## Ge1 O6 Zr2 (C222)
MACE-MPA-0 (machine-learned potential) results
volume per atom: 23.1 A^3/atom

## Co1 Fe1 Ni1 Pt1 (Pmmm)
EAM (force field) results
volume per atom: 11.7 A^3/atom

## ordered Ta₀.₅Nb₀.₅ (Pm-3m), at 4 gigapascals
PET-OMat-S (machine-learned potential) results
volume per atom: 17.9 A^3/atom

## GaAlBi2 (P-4m2)
PET-OMAD-S (machine-learned potential) results
volume per atom: 31.9 A^3/atom

## Ag1 Co1 Ge2 (Pmn2₁)
DFT (PBEsol) results
volume per atom: 15.2 A^3/atom

## CdZn2S3 (I-4m2)
Stillinger-Weber (force field) results
volume per atom: 21.3 A^3/atom

## Cd3 Se2 Te1 (P3m1), ε_[0001] = +2.25%, uniaxial
PET-MAD-S 1.6 (machine-learned potential) results
volume per atom: 31.2 A^3/atom

## Cl1 K1 O4 (F-43m)
DFT (PBE) results
volume per atom: 18.5 A^3/atom
experiment: volume 17.37 Å³/atom (diffraction)

## N2 Si1 Zn1 (P3m1), ε_biax = +1.5% in the (0001) plane
PET-OMat-S (machine-learned potential) results
volume per atom: 11.0 A^3/atom

## GeSc2Te4 (I-4m2)
DFT (PBEsol) results
volume per atom: 28.0 A^3/atom

## Al1 As3 Ga1 In1 (P3m1)
DFT-LDA results
volume per atom: 24.0 A^3/atom

## N4 Sn3 (P31c), ε_[1-100] = +2.4%, uniaxial
DFT (PBEsol) results
volume per atom: 17.0 A^3/atom

## Al4 Au1 (Ccce)
PET-OMat-S (machine-learned potential) results
volume per atom: 18.3 A^3/atom

## Hf1 O8 Sn1 Zr2 (I-4)
DFT (PBEsol) results
volume per atom: 11.2 A^3/atom

## TiMoRu3Co3 (P4mm)
DFT (PBEsol) results
volume per atom: 12.5 A^3/atom

## Bi2 Pd1 (I4/mmm)
DFT-LDA results
volume per atom: 23.9 A^3/atom
experiment: volume 24.46 Å³/atom (diffraction)

## ordered NaTa₀.₅Nb₀.₅O₃ (P4/m)
PET-OMAD-S (machine-learned potential) results
volume per atom: 11.9 A^3/atom

## B2 RuAl (Pm-3m), ε_biax = -1.5% in the (111) plane
AM05 results
volume per atom: 12.9 A^3/atom
experiment: unstrained RuAl (Pm-3m): volume 13.39 Å³/atom (diffraction)

## ReWS2Se2 (P3m1), at 6 GPa
PBE+D3(BJ) results
volume per atom: 16.9 A^3/atom

## La1 Mn1 O3 (R-3)
DFT (PBEsol) results
remark: not the ground state
volume per atom: 11.6 A^3/atom
experiment: La1 Mn1 O3 (Pnma): volume 12.12 Å³/atom (diffraction)

## ordered W₀.₅Mo₀.₅ (Cmme), ε_biax = +1.5% in the (001) plane
SevenNet-0 (machine-learned potential) results
volume per atom: 16.2 A^3/atom

## Nb1 Si2 Ti1 (Immm), ε_[010] = -1.2%, uniaxial
DFT (PBEsol) results
volume per atom: 14.8 A^3/atom

## In2AlPAs2 (Cm)
PET-OMAD-S (machine-learned potential) results
volume per atom: 25.4 A^3/atom

## ordered In₀.₇₅Ga₀.₂₅P₀.₂₅As₀.₇₅ (Pmm2)
PBE+D3(BJ) results
volume per atom: 26.3 A^3/atom